Compound, Space group, System, experiment, Method, Remark, Result
Zr2VRe, R-3m, -, -, r²SCAN, -, C33 239.5 GPa; C44 74.50 GPa; highest phonon frequency at q = 0 for the cell used in the calculation 223.7 cm-1; highest spin moment of any atom 2.551 μB; Poisson's ratio (Hill) 0.307; longitudinal acoustic velocity (polycrystalline average) 5.106 km s⁻¹
In4Au2Ni, "R-3m, #166", -, -, PET-OMat-S (machine-learned potential), -, V/N 22.3 Å³ per atom
Mo3WTi4C4, "R3m, #160", -, -, PBEsol, -, enthalpy of formation -0.45 eV/atom
Au4V, "Fmmm, #69", -, -, HSE06, -, electronic DOS in a window of about ±0.4 eV centered on the Fermi energy 0.462 states/eV per atom
Zn5Mg2S5Te2, "R3m, #160", -, -, HSE06, -, theoretical band gap 1.22 eV
InAuTi, "F-43m, #216", -, -, WC, -, bulk modulus B 120 GPa
CuHg2BS4, I-4, +1.5% uniaxial strain along [100], -, WC, doubtful: the gap is so narrow that the bands may be crossed or inverted, theoretical band gap 0.06 eV
MnO, "P42/mmc, #131", -, "MnO (antiferromagnetic, rhombohedrally distorted rocksalt, Fm-3m): highest zone-centre phonon 292 cm⁻¹ (single crystal, 5 K, far-infrared reflectivity)", r²SCAN, not the ground state; without LO-TO splitting, maximum zone-center phonon frequency (no LO-TO splitting) 484 cm-1
CuRhTa4, "Cmmm, #65", -, -, HSE06, -, V/N 16.5 Å³ per atom
Ga4SrBa, "F-43m, #216", -, -, HSE06, -, theoretical band gap 0.00 eV
NbTlOBr4, "C2, #5", at a pressure of 3 GPa, -, HSE06, -, theoretical band gap 1.47 eV
Na4SeS, "P4/mmm, #123", periodic 1/1 multilayer, -, PBEsol, -, ρ_calc 2.314 g/cm^3; avg. NN distance r_NN 2.852 Å; lattice constant a 4.685 Å; cell length c 6.638 Å; average distance from S to its 8 nearest neighbors 2.843 Å; average distance from Se to its 8 nearest neighbors 2.899 Å
TaPt3, Pm-3m, -, -, PBEsol, -, bulk modulus B 290 GPa
NiAs-type CuSn, -, -, -, HSE06, -, electronic DOS in a window of about ±0.2 eV centered on the Fermi energy 0.264 states/eV per atom; mean Fermi speed 13.72 10⁵ m/s
ZrAs, "R3m, #160", -, -, SevenNet-0 (machine-learned potential), -, enthalpy of formation -1.10 eV/atom
Cd4PbTe5, "Imm2, #44", -, -, LDA, -, theoretical band gap 1.25 eV
CuNiRhSc, "F-43m, #216", -, -, BLYP, -, V/N 14.8 Å³ per atom
CsCl-type InRh, "Pm-3m, #221", "(110) biaxial strain, ε = +1.6%", -, HISS, -, softest optical mode frequency at q = 0 (negative if unstable) 156.2 cm-1
Sr3BaO3, "R3m, #160", -, -, GW (G₀W₀@PBE), -, theoretical band gap 0.71 eV
Cd5S2Te3, "I-4m2, #119", -, -, PBEsol, -, C13 41.92 GPa; C33 55.54 GPa; C44 20.39 GPa; Poisson's ratio (Hill) 0.360; longitudinal acoustic velocity (polycrystalline average) 3.490 km s⁻¹; transverse elastic wave velocity in the polycrystal 1.634 km s⁻¹
L10 PtV, -, -, volume 14.08 Å³/atom (diffraction), HSE12s+SOC, -, V/N 13.7 Å³ per atom
YBa3, "Pmm2, #25", -, -, PET-OMAD-S (machine-learned potential), -, V/N 46.7 Å³ per atom
NbCuF6, "Fm-3m, #225", -, -, LAK, -, enthalpy of formation -2.94 eV/atom
PdV2CaO8, "P-3, #147", -, -, PET-MAD-S 1.6 (machine-learned potential), -, bulk modulus B 47 GPa
CdZn3S4, Amm2, +0.8% biaxial strain in the (001) plane, "Cd0.25Zn0.75S (alloy, P63mc): band gap 3.2 eV (film, optical absorption)", r²SCAN, -, theoretical band gap 2.18 eV
WMoSc2Mg2O8, "C2/m, #12", uniaxial strain ε = +0.75% along [010], -, r2SCAN+D3(BJ)-ATM, not the ground state, theoretical band gap 0.93 eV
B20 NiSi, "P213, #198", -, -, r²SCAN, -, softest optical mode frequency at q = 0 (negative if unstable) 122.0 cm-1
AgAl5Ti2, "Amm2, #38", -, -, PBEsol, -, enthalpy of formation -0.31 eV/atom
WCu3As2, "P-4m2, #115", with the lattice vectors of CrCu3As2, -, r2SCAN+rVV10, -, electronic DOS in a window of about ±0.2 eV centered on the Fermi energy 0.278 states/eV per atom
NbBiBa2O6, "R-3, #148", "(0001) biaxial strain, ε = -2%", "NbBiBa2O6 (double perovskite, R-3): band gap 2.8 eV (film, 300 K, UV-vis-NIR absorption)", HSE06, -, theoretical band gap 3.08 eV
Al2Ga2InAs5, "I-4m2, #119", -, -, PBEsol+D3(BJ), -, enthalpy of formation -0.26 eV/atom
AuS2Br, "C2221, #20", -, -, rev-vdW-DF2, -, softest optical mode frequency at q = 0 (negative if unstable) 34.08 cm-1